Task: estimate the PET-OMat-S (machine-learned potential) result for monoclinic MnYOTe2 in C2/m.
Answer: bulk modulus 53 GPa

Task: estimate the HSE06+D3 result for orthorhombic C2Cl4N3P in Cmcm (2 GPa).
Answer: theoretical band gap 4.73 eV

Task: estimate the MS-PBEl result for Ca2ScNbO6 in Fm-3m.
Answer: hole mass (harmonic mean over directions) 1.331 m_e

Task: estimate the GGA-PBEsol result for rhombohedral Y2MgSiSe6 in R-3.
Answer: theoretical smallest direct gap 0.695 eV

Task: estimate the BEEF-vdW result for tetragonal Ga4CoMn3 in P4/mmm.
Answer: density of states within about 0.2 eV of the Fermi level 0.434 states/eV per atom, spin polarisation near the Fermi level -21.13 % and largest spin moment on one atom 2.495 μB

Task: estimate the GGA-PBEsol result for tetragonal Sn2Cu2Ce in I4/mmm.
Answer: formation energy -0.34 eV per atom

Task: estimate the SevenNet-0 (machine-learned potential) result for rhombohedral Al6AgCo in R3m.
Answer: volume 15.8 Å³ per atom

Q: What does HSE give for cubic MoV2Ti in Fm-3m?
A: The formation energy is 0.04 eV per atom.

Task: estimate the r²SCAN result for tetragonal ordered Ta0.5Nb0.5Sn2 in I422 (+4.5% biaxial strain parallel to (110)).
Answer: density of states within about 0.2 eV of the Fermi level 0.588 states/eV per atom, energy relative to the unstrained cell 55.95 meV/atom and mean in-plane stress, positive in tension 7.714 GPa

Q: What does SevenNet-0 (machine-learned potential) give for monoclinic AlMo8 in C2/m?
A: The volume is 15.9 Å³ per atom.

Task: estimate the GGA-PBEsol result for tetragonal Mn2GeSe4 in I-42m (ε_[001] = -0.8%, uniaxial).
Answer: largest spin moment on one atom 3.886 μB, magnetocrystalline anisotropy (positive for an easy axis) -0.105 meV/atom, magnetocrystalline anisotropy per volume (positive for an easy axis) -0.701 MJ/m³, orbital moment of the most magnetic element 0.017 μB and energy relative to the unstrained cell 0.082 meV/atom

Q: What does HSEsol give for NaCdAsO4 in I-4?
A: The volume is 16.4 Å³ per atom.
As measured, NaCdAsO4 (Pnma) has a volume of 13.66 Å³/atom (293 K, diffraction).

Q: What does TM give for orthorhombic SnAg3Sr4 in Pmm2 (+1% biaxial strain parallel to (001))?
A: The density of states within about 0.2 eV of the Fermi level is 0.723 states/eV per atom.

Q: What does r²SCAN give for monoclinic Pd8SbP2 in C2/m (+1.5% biaxial strain parallel to (100))?
A: The volume is 15.6 Å³ per atom.

Task: estimate the GGA-PBEsol result for orthorhombic MgCs2Si in Cmcm.
Answer: transverse speed of sound in a polycrystal 1.325 km/s and elastic Debye temperature 128.8 K

Q: What does SevenNet-0 (machine-learned potential) give for tetragonal Zr2Ba2N5 in P4/mmm?
A: The bulk modulus is 97 GPa.